Compound; Space group; System; expt.; Method; Result
Hf2S2SeTe; P1; P_S center (site 2 of 4), substitution level 1/8; -; r2SCAN+D3(BJ)-ATM; average DOS within approximately ±0.4 eV of the Fermi level 0.210 states/eV per atom
CoPt4; I4/mmm; -; -; HSE06; "average DOS within approximately ±0.4 eV of the Fermi level 0.619 states/eV per atom; spin polarization ratio near the Fermi energy -17.57 %; highest spin magnetic moment among all atomic sites 2.392 μB"
RuFeIr4; Pmmm; neutral Ru vacancy, 36-atom cell; -; optB88-vdW; "average DOS within approximately ±0.4 eV of the Fermi level 1.095 states/eV per atom; spin polarization ratio near the Fermi energy -3.11 %; net spin magnetization integrated over the cell 12.89 μB; highest spin magnetic moment among all atomic sites 2.407 μB"
AgMnTiS4; Imma; -; -; HSE06; "average DOS within approximately ±0.4 eV of the Fermi level 0.221 states/eV per atom; highest spin magnetic moment among all atomic sites 3.827 μB"
Y2NiZn7; P-4m2; V_Zn× center (site 5 of 5), supercell size: 30 atoms; -; HSE06; average DOS within approximately ±0.4 eV of the Fermi level 0.474 states/eV per atom
Hf3Cu4Si2; P-62m; -; -; HSE06; average DOS within approximately ±0.4 eV of the Fermi level 0.244 states/eV per atom
Pt3Al; I4/mcm; Ni_Pt center (site 1 of 2), substitution level 1/24; -; EV93; average DOS within approximately ±0.4 eV of the Fermi level 0.560 states/eV per atom
Hf2WTiO8; Imm2; -; -; MS1; "average DOS within approximately ±0.4 eV of the Fermi level 0.228 states/eV per atom; spin polarization ratio near the Fermi energy 92.82 %; highest spin magnetic moment among all atomic sites 1.193 μB"
Fe2Co3Si3; Amm2; -; -; LDA; "average DOS within approximately ±0.4 eV of the Fermi level 0.933 states/eV per atom; spin polarization ratio near the Fermi energy -21.16 %; maximum zone-centre phonon frequency ω_max of the modelled cell 473.9 cm-1; highest spin magnetic moment among all atomic sites 0.883 μB; magnetocrystalline anisotropy per atom (positive favours an easy axis over an easy plane) 0.013 meV atom⁻¹; MAE per unit volume (positive for easy-axis anisotropy) 0.210 MJ/m³"
ScCo2Sn; P4/mmm; -; ScCo2Sn (Fm-3m): ordered moment = 0.55 μB (for Co, magnetization at 5 K); r2SCAN+rVV10; "average DOS within approximately ±0.4 eV of the Fermi level 0.310 states/eV per atom; spin polarization ratio near the Fermi energy 31.82 %; highest spin magnetic moment among all atomic sites 0.917 μB"
Ta2MoAlN2; P4/nmm; Mo_Ta× center (site 1 of 2), supercell size: 48 atoms; -; r2SCAN; average DOS within approximately ±0.4 eV of the Fermi level 0.306 states/eV per atom
ScTiNi4AlGa; Imm2; -; -; HSE06; average DOS within approximately ±0.4 eV of the Fermi level 0.525 states/eV per atom
Co4Si5; P21/m; Mn_Co center (site 2 of 4), substitution level 1/16; -; PBEsol; "average DOS within approximately ±0.4 eV of the Fermi level 0.451 states/eV per atom; spin polarization ratio near the Fermi energy -4.90 %; net spin magnetization integrated over the cell 0.996 μB; highest spin magnetic moment among all atomic sites 0.892 μB"
Ba2MoCrO6; Fm-3m; Sc_Mo center, substitution level 1/4; -; GAM; "average DOS within approximately ±0.4 eV of the Fermi level 0.207 states/eV per atom; spin polarization ratio near the Fermi energy 11.94 %; net spin magnetization integrated over the cell 11.38 μB; highest spin magnetic moment among all atomic sites 2.858 μB"
ScRhCuSi2; I-4m2; Si_Rh× center, supercell size: 25 atoms; -; vdW-DF-C09; average DOS within approximately ±0.4 eV of the Fermi level 0.463 states/eV per atom
Ni2B; Pnma; neutral B interstitial, 24-atom cell; -; PBEsol; average DOS within approximately ±0.4 eV of the Fermi level 0.478 states/eV per atom
CaCo6As4; P-6m2; Ir substituting for Co (11-fold site), 1 in 18; -; HSE12s; average DOS within approximately ±0.4 eV of the Fermi level 0.264 states/eV per atom
HfTa3C2; P63/mmc; -; -; optPBE-vdW; average DOS within approximately ±0.4 eV of the Fermi level 0.593 states/eV per atom
Ti3Se5Te; P31m; -; -; vdW-DF-cx; average DOS within approximately ±0.4 eV of the Fermi level 0.407 states/eV per atom
Pt2B; P63/mmc; Li_Pt center, Li doping level: 6.25%; -; r2SCAN; average DOS within approximately ±0.4 eV of the Fermi level 0.414 states/eV per atom
BaMg2AgGa; I4mm; Rb_Ba center, substitution level 1/5; -; r2SCAN; average DOS within approximately ±0.4 eV of the Fermi level 0.548 states/eV per atom
WRu12; Im-3; Au_Ru center, substitution level 1/24; -; r2SCAN; average DOS within approximately ±0.4 eV of the Fermi level 1.051 states/eV per atom
TaW2Mo; Imm2; W_Mo× center, supercell size: 36 atoms; -; r2SCAN+SOC; average DOS within approximately ±0.4 eV of the Fermi level 0.387 states/eV per atom
Sr2Ca3Ir2; P-1; -; -; r2SCAN+D3(BJ)+SOC; average DOS within approximately ±0.4 eV of the Fermi level 0.480 states/eV per atom